Mo2N (dimolybdenum nitride) in #162, at the lattice parameters of Ta2N by GGA-PBEsol -> frequency of the lowest Γ-point optical mode (negative values denote imaginary frequencies) 125.7 1/cm
La2NiGaC in P4/mmm by r²SCAN -> average DOS within approximately ±0.2 eV of the Fermi level 0.798 states/eV per atom, direction-averaged Drude plasma frequency 3.619 eV, ħω_p,ab 3.188 eV, unscreened plasma frequency along c 4.355 eV, directionally averaged resistivity–mean free path product 16.20 10⁻¹⁶ Ω m², in-plane ρ0 × λ (⊥ c) 21.39 10⁻¹⁶ Ω m²
ordered AuIn0.5Ga0.5Se2 in #121 by optB88-vdW (remark: without LO-TO splitting) -> highest-frequency Γ mode without LO–TO splitting 238 1/cm
PtAu2Al in I-4m2 by MACE-MPA-0 (machine-learned potential) -> mean atomic volume 16.3 Å^3/atom
Sn3S3Se2Te in #146 by optB88-vdW -> harmonic average of the effective mass of holes over crystal directions 0.576 mₑ
SrAl4S7 in #15, -1% uniaxial strain parallel to [010] by GGA-PBEsol -> calculated minimum direct band gap 2.694 eV
YHfAl6 in #187 by r²SCAN -> theoretical density 4.944 g/cc, mean nearest-neighbour distance 2.793 Å, length of lattice vector a 6.041 Å, lattice parameter c 4.562 Å, ⟨d⟩ from the Hf site to its 12 NNs 2.990 Å
CuCdScS3 in Cm by GGA-PBEsol -> average electron effective mass 0.33 mₑ
SiO2 (silica) in #40 by PET-OMAD-S (machine-learned potential) (remark: without LO-TO splitting) -> highest-frequency Γ mode without LO–TO splitting 1179 1/cm; vs experiment: SiO2 (P42/mnm): highest zone-centre phonon = 966.2 cm⁻¹ (Raman)
infinite-layer SrCuO2, +0.75% uniaxial strain parallel to [100] by HSE -> frequency of the lowest Γ-point optical mode (negative values denote imaginary frequencies) 149.3 1/cm
Ca2Co3Pt in R-3m by MACE-MPA-0 (machine-learned potential) -> heat of formation -0.20 eV per atom
ordered Mg0.75Cd0.25O in #187 by SevenNet-l3i5 (machine-learned potential) (remark: without LO-TO splitting) -> highest-frequency Γ mode without LO–TO splitting 564 1/cm
Mg4ZnCd3Hg4 in #215, at the lattice parameters of Mg4ZnCd3In4 by HSE -> calculated E_gap 0.00 eV
Cu2NiO2 in #164 by HSE -> heat of formation -0.60 eV per atom
Sr2Au3Ge in R-3m, +1.5% biaxial strain in the (0001) plane, other dimensions held by HSE -> frequency of the lowest Γ-point optical mode (negative values denote imaginary frequencies) 26.44 1/cm
Zn4NiAu in #123 by HSE (remark: without LO-TO splitting) -> highest-frequency Γ mode without LO–TO splitting 208 1/cm
BaTiP2S8 in #147, +1.5% (0001) biaxial strain by WC -> calculated E_gap 0.77 eV
SrMgSe2 in #166, +1.5% (0001) biaxial strain by PBEsol0 -> calculated minimum direct band gap 3.532 eV
GeZr3C3Sn in #38 by PET-MAD-S 1.6 (machine-learned potential) -> mean atomic volume 19.0 Å^3/atom
B5Bi2As2Sb in #160 by revTPSS -> heat of formation 0.51 eV per atom
Mg2Zr2Cd in I4/mmm by WC (remark: without LO-TO splitting) -> highest-frequency Γ mode without LO–TO splitting 263 1/cm
GaAlSb2 in R3m by GGA-PBEsol -> frequency of the lowest Γ-point optical mode (negative values denote imaginary frequencies) 37.85 1/cm
NbMo2SiC4 in #156 by HSE -> bulk elastic modulus 229 GPa
ordered ZnS0.25Se0.5Te0.25 in #160 by SevenNet-l3i5 (machine-learned potential) (remark: doubtful: this method may have relaxed the cell to another structure than the given one) -> heat of formation -0.38 eV per atom
HfZr5Rh4Cu2 in I4mm, +1.5% biaxial strain in the (110) plane by PET-OMat-S (machine-learned potential) -> E_strain 0.149 meV per atom, mean in-plane stress (negative in compression) -0.247 GPa
HfSnSi2CGe3 in #8 by r²SCAN (remark: without LO-TO splitting) -> highest-frequency Γ mode without LO–TO splitting 706 1/cm
TiAuGa in #216 by MS2 -> mean atomic volume 18.3 Å^3/atom
Ti3ZnC in #194 by rMS-RPBEl -> heat of formation -0.43 eV per atom
BaCu3 in #166, at the lattice parameters of BaPt3 by r²SCAN -> mean nearest-neighbour distance 2.744 Å, average distance from the Cu site to its first coordination shell 2.706 Å
AgCuTlInSe4 in I-4 by GGA-PBEsol -> shear sound speed (polycrystalline) 1.606 km s⁻¹, ΘD (elastic) 181.5 K
ordered TiPtGe0.5Si0.5 in #115, +2.4% (001) biaxial strain by TPSS -> mean atomic volume 17.5 Å^3/atom
HfTaIn4 in #123, +1% (001) biaxial strain by rev-vdW-DF2 -> mean atomic volume 22.9 Å^3/atom